Calculated properties

orthorhombic ZnBaCl4 (space group Pnna) was studied in HSE, where its theoretical bandgap energy equals 6.17 eV.
Within r²SCAN, trigonal Hf6C (space group P-31m) is found to have a theoretical bandgap energy of 0.00 eV.
orthorhombic ordered GaAs0.25P0.75 (space group Amm2) was studied in DD-r²SCANH with spin-orbit coupling, where its theoretical bandgap energy equals 2.07 eV. When GaAs0.25P0.75 (alloy, F-43m) is measured, the band gap is 2.12 eV (300 K, indirect, single-crystal epitaxial film, optical measurement).
Ba4Hf3TiO12 (space group P4/mmm) was studied in HSE, where its theoretical bandgap energy equals 3.38 eV.
orthorhombic VMg2N3 (space group Cmc21) was studied in HSE, where its theoretical bandgap energy equals 3.17 eV.
Within HSE06+D3, orthorhombic Cu2BaSe2 is found to have a theoretical bandgap energy of 1.70 eV. In the lab, Cu2BaSe2 (Pnma) shows a band gap of 1.63 eV (diffuse reflectance).
Within HSE, rhombohedral Bi2Se3 is found to have a theoretical bandgap energy of 0.88 eV. In the lab, it shows a band gap of 0.16 eV (layered, ambient-pressure phase, optical).
Within G0W0 with spin-orbit coupling, orthorhombic ordered Ga0.5Al0.5N (space group Pmc21) is found to have a theoretical bandgap energy of 4.86 eV.
monoclinic La5O2NS4 (space group P21/m) was studied in HSE06+D3, where its theoretical bandgap energy equals 2.57 eV.
monoclinic TiNiLi2O4 (space group P2/m) was studied in r²SCAN+U, where its theoretical bandgap energy equals 2.15 eV.
K2Sn2O3 (space group I213) was studied in r²SCAN+rVV10, where its theoretical bandgap energy equals 1.36 eV.
tetragonal GaBe2CuTe4 (space group I-4) was studied in r²SCANh, where its theoretical bandgap energy equals 1.63 eV.
Within r²SCAN+rVV10, La3ScO6 (space group R-3) is found to have a theoretical bandgap energy of 4.46 eV.
Within HSE, orthorhombic AlZnSbTe (space group Pmc21) is found to have a theoretical bandgap energy of 2.04 eV.
Cu4TiTe4 (space group I-42m) was studied in HSE, where its theoretical bandgap energy equals 1.57 eV.
cubic CdSe (space group F-43m) was studied in DD-RSH-CAM with spin-orbit coupling, where its theoretical bandgap energy equals 1.94 eV. As measured, it has a band gap of 1.7 eV (sphalerite, 300 K, direct).
Within HSE, monoclinic AlGaCu2Se2S2 (space group C2) is found to have a theoretical bandgap energy of 2.19 eV.
monoclinic CuAsO4 (space group C2/c) was studied in r²SCAN+U, where its theoretical bandgap energy equals 1.32 eV.
Within HSE, schafarzikite-type NiSb2O4 is found to have a theoretical bandgap energy of 2.96 eV.
Within r²SCAN, cubic RbB6 (space group Pm-3m) is found to have a theoretical bandgap energy of 0.00 eV.
monoclinic HfZn2O4 (space group C2/m) was studied in r²SCAN0, where its theoretical bandgap energy equals 5.66 eV.
Within HSE, trigonal Ac2O3 (space group P-3m1) is found to have a theoretical bandgap energy of 4.94 eV.
monoclinic TaAgCa2O6 (space group P21/m) was studied in HSE, where its theoretical bandgap energy equals 1.67 eV.
Within r²SCAN+rVV10, tetragonal VK3O4 (space group I-42m) is found to have a theoretical bandgap energy of 4.22 eV.